When rhombohedral Si2C3 (R3m) is calculated with r2SCAN+rVV10, the density of states within about 0.2 eV of the Fermi energy is 0.140 states/eV per atom.
When orthorhombic TiMoCo (Ima2) ((100)-plane biaxial strain: +2.4%, cell clamped out of plane) is calculated with DFT-PBEsol, the average nearest-neighbour interatomic distance is 2.500 Å, the shortest bond length from Mo to its first coordination sphere is 2.550 Å and the longest Mo–neighbour distance in the first coordination sphere is 3.196 Å.
We ran DFT (LDA) on Mn2Co3Pt3 (Pmm2) and found that its density of states within about 0.2 eV of the Fermi energy is 1.522 states/eV per atom, its spin polarization around the Fermi energy is 20.26 % and its maximum local spin moment is 2.683 μB.
When ZnSe is calculated with B3LYP, the calculated energy gap is 2.63 eV. Experimentally, it has a band gap of 2.7 eV (zincblende, 298 K).
We ran PET-OMAD-S (machine-learned potential) on orthorhombic Si2CSn (Pmm2) and found that its volume per atom is 17.4 Å³ per atom.
We ran WC on Al8P3As5 (Cm) (Cm order with 46% unlike pairs) (remark: doubtful) and found that its effective mass of electrons is 0.32 m_e.
We ran DFT (r2SCAN) on a two-dimensional (2D) nanosheet of ZrPtS2Se2 (remark: without LO-TO splitting) and found that its highest-frequency Γ mode without LO–TO splitting is 371 1/cm.
When LuTlTe2 (I4/mcm) is calculated with DFT-PBEsol, the lowest zone-centre optic mode frequency (negative when imaginary) is 27.97 1/cm.
When layered perovskite Sr2VO4 (+0.75% equibiaxial strain in (110)) is calculated with optB86b-vdW, the net magnetization is 0.12 μB per atom.
When cubic Pb2HfTiO6 (Fm-3m) is calculated with DFT-PBE (remark: doubtful), the ⟨dNN⟩ (Hf site, 6-fold coordination) is 2.088 Å.
When rhombohedral VTaGe2 (R-3m) is calculated with MACE-MPA-0 (machine-learned potential), the c44 is 113.7 GPa, the VRH Poisson's ratio is 0.323, the longitudinal sound velocity vl (polycrystalline) is 4.697 km/s, the transverse elastic wave velocity in the polycrystal is 2.402 km/s and the Debye temperature derived from elastic moduli is 313.8 K.
When SnSi2C3 (P3m1) is calculated with DFT-PBEsol, the effective mass of electrons is 0.37 m_e.
When monoclinic Y4Sc2InGaN8 (Cm) (-2.4% equibiaxial strain in (001)) is calculated with CHGNet 0.3.0 (machine-learned potential), the total energy per atom referenced to zero strain is 11.66 meV/atom and the average of the two in-plane principal stresses (tension taken as positive) is -6.143 GPa.
When tetragonal YOCl is calculated with DFT-PBEsol, the effective mass of electrons is 0.52 m_e.
We ran PW91 on tetragonal WO2 (P42/mnm) (lattice fixed to that of ZrO2) and found that its density of states within about 0.2 eV of the Fermi energy is 0.885 states/eV per atom.
We ran DFT (r2SCAN) on cubic K3ScCl6 (Fm-3m) and found that its lattice parameter a is 10.78 Å, its density ρ is 1.989 g/cm^3 and its average nearest-neighbour interatomic distance is 2.789 Å.
When trigonal TiNbAlC (P-3m1) (+0.75% equibiaxial strain in (0001)) is calculated with DFT-PBE, the density of states within about 0.2 eV of the Fermi energy is 0.313 states/eV per atom.
We ran Tersoff (force field) on ST12 C and found that its volume per atom is 5.8 Å³ per atom. When C (Fd-3m) is measured, the volume is 5.67 Å³/atom (323 K, diffraction).
We ran DFT (r2SCAN) on tetragonal Ta3WMo4N4 (P4mm) and found that its density of states within about 0.4 eV of the Fermi energy is 0.297 states/eV per atom.
When rhombohedral Zr4MoN5 (R-3m) (lattice fixed to that of Ti4MoN5) is calculated with DFT-PBE (remark: doubtful), the density of states within about 0.2 eV of the Fermi energy is 0.323 states/eV per atom.
We ran HSE06@PBE on monoclinic Li5TaSe5 (C2/m) and found that its calculated energy gap is 1.30 eV.
We ran DFT-PBEsol on rhombohedral ordered PbS0.75Se0.25 (R-3m) (-3% equibiaxial strain in (0001)) and found that its volume per atom is 25.5 Å³ per atom.
We ran DFT-PBE on MgSiO3 (R3c) (+3% uniaxial strain along [0001]) and found that its lattice parameter a is 4.856 Å, its lattice parameter c is 12.95 Å, its density ρ is 3.784 g/cm^3, its average nearest-neighbour interatomic distance is 1.819 Å, its shortest bond length from Mg to its first coordination sphere is 2.019 Å and its longest Mg–neighbour distance in the first coordination sphere is 2.123 Å. Experiment gives unstrained MgSiO3 (phase not stated) a density of 3.21 g/cm³ (293 K).
When rhombohedral InSbSe2Te (R3m) is calculated with DFT (LDA), the shear modulus (VRH average) is 16.19 GPa, the E_Hill is 43.33 GPa, the c11 is 88.78 GPa, the c12 is 40.19 GPa and the c13 is 31.16 GPa.
When monoclinic HfW3Mo2N6 (C2/m) ((001)-plane biaxial strain: -3.6%, cell clamped out of plane) is calculated with SevenNet-0 (machine-learned potential), the total energy per atom referenced to zero strain is 83.91 meV/atom and the average of the two in-plane principal stresses (tension taken as positive) is -39.20 GPa.
We ran DFT (r2SCAN) on cubic RbAu (Pm-3m) and found that its mean high-frequency relative permittivity is 4.985.
When hexagonal HfWN2 (P-6m2) (+3% [1-100] uniaxial strain) is calculated with DFT (r2SCAN), the average Poisson strain is -1.010 %.
We ran PET-OMAD-S (machine-learned potential) on tetragonal In5N2P2As (I-4m2) (+2% equibiaxial strain in (001)) and found that its total energy per atom referenced to zero strain is 5.189 meV/atom and its average of the two in-plane principal stresses (tension taken as positive) is 1.895 GPa.
When Mo6Co7 (R-3m) (+1.6% biaxial strain in the (0001) plane, other dimensions held) is calculated with DFT-PBEsol, the average nearest-neighbour interatomic distance is 2.468 Å, the shortest bond length from Mo to its first coordination sphere is 2.496 Å and the longest Mo–neighbour distance in the first coordination sphere is 3.027 Å.
We ran HSE03 on rhombohedral ordered InP0.2As0.8 (R3m) and found that its calculated minimum vertical band gap is 0.373 eV.
When rhombohedral ordered Ga2Se0.5Te2.5 (R-3m) is calculated with rev-vdW-DF2, the density of states within about 0.2 eV of the Fermi energy is 0.412 states/eV per atom.
We ran DFT (r2SCAN) on monoclinic CuGaW2O8 (C2/c) and found that its effective mass of electrons is 1.82 m_e.